MgPt7 (Fm-3m): calculated and measured properties

Formation energy
- calculated, r²SCAN+rVV10: -0.336 eV/atom
- calculated, PET-OMat-S (machine-learned potential): -0.33 eV/atom
- calculated, optB86b-vdW: -0.336 eV/atom
- calculated, DFT (r2SCAN): -0.348 eV/atom
- calculated, DFT (PBEsol): -0.328 eV/atom
- calculated, the RPA on formation and cohesion (on r²SCAN's orbitals): -0.34 eV/atom
- calculated, DFT (PBE): -0.325 eV/atom
- measured: -211.2 kJ/mol, or -0.2736 eV/atom (formation enthalpy, powder, 298 K, solution calorimetry in liquid tin)

Lattice constant a
- calculated, DFT (r2SCAN): 7.866 Å
- measured: 7.824 Å (cubic)